Computed values

Compound	Symmetry	Functional	Average volume per atom [Å³/atom]	lab value
AlIn3N4	P-43m	SevenNet-l3i5 (machine-learned potential)	14.5	-
NbAsP	C2/m	DFT (PBE)	17.3	-
Ca4PSbO	I4mm	SevenNet-0+D3(BJ) (machine-learned potential)	23.2	-
CaBi2	Cmcm	DFT (r2SCAN)	31.3	volume 30.82 Å³/atom (diffraction)
HfZrSi2C4	Cm	PET-MAD-S 1.6 (machine-learned potential)	12.7	-
CsAsF6	R-3	DFT (r2SCAN)	16.7	-
In2Ga2PSb3	Cm	DFT (r2SCAN)	29.5	-
ilmenite CdSnO3	-	MACE-MPA-0 (machine-learned potential)	13.5	-
SnC3Si8	Cm	DFT (PBEsol)	15.5	-
alpha-quartz GeO2	P3221	DFT (PBEsol)	13.6	volume 13.53 Å³/atom (diffraction)
ordered Sn0.5Si0.5O2	P21/c	rigid-ion Morse (force field)	10.1	-
Li4SeS	P4/mmm	DFT (PBEsol)	16.3	-